PET-OMAD-S (machine-learned potential) gives tetragonal Ag5Pt3 in P4/mmm (remark: without LO-TO splitting) a maximum zone-center phonon frequency (no LO-TO splitting) of 183 cm⁻¹.

r2SCAN+rVV10 predicts that a (11-20)-oriented surface of trigonal O6PbRu2 in P-31m (10.5 Å thick film) has a conduction band minimum below the vacuum level of 5.49 eV.

HISS predicts that the (110) surface of Rb2KRhF6 in Fm-3m (12.6 Å film) has a conduction band minimum below the vacuum level of 1.40 eV.

r2SCAN+D3(BJ) predicts that a neutral Nb-on-Mo antisite (next to 3 C and 3 N) in hexagonal C2Mo3N2Nb in P-6m2 (32-atom host supercell) has a DOS within ~0.4 eV of E_F of 0.251 states/eV per atom.

DFT-LDA gives triclinic PPb6SnTe6 in P1 (near pair) a theoretical largest energy gap near the Fermi level of 0.356 eV and a theoretical energy gap between occupied and unoccupied states of 0.356 eV.

MACE-MPA-0 (machine-learned potential) gives BaZrO3 in Imma a formation energy from the elements of -3.38 eV/atom. In the lab, BaZrO3 (cubic perovskite, Pm-3m) shows a formation enthalpy of -1779 kJ/mol (powder, 298.15 K, bomb calorimetry).

HISS+SOC gives a (110)-oriented surface of orthorhombic CuSe3TlZr in Cmcm (11.0 Å thick film) a conduction band minimum below the vacuum level of 3.91 eV.

r2SCAN+SOC gives a (10-10)-oriented surface of hexagonal IrScTi in P-62m (15.0 Å thick film) a DOS within ~0.2 eV of E_F of 1.034 states/eV per atom.

HSE predicts that rhombohedral LuO2Sc in R-3m has a theoretical electronic band gap of 0.00 eV.

GGA-PBEsol predicts that a S atom occupying a Cl lattice site in cubic BiCl6Cs2Na in Fm-3m (on 1 of 18 sublattice sites) (remark: doubtful: the cell's symmetry or starting geometry may have kept it from a lower structure) has a theoretical energy gap between occupied and unoccupied states of 0.000 eV.

optB86b-vdW gives GaAl2PSb2 in Imm2 a theoretical electronic band gap of 0.45 eV.

GGA-PBEsol predicts that trigonal N3ScY2 in P-3m1 has a modulus of rigidity (Hill average) of 133.5 GPa, a Hill Young's modulus E_H of 321.6 GPa, an elastic tensor component C11 of 354.6 GPa, an elastic tensor component C12 of 95.40 GPa, an elastic tensor component C13 of 92.05 GPa and an elastic tensor component C33 of 366.1 GPa.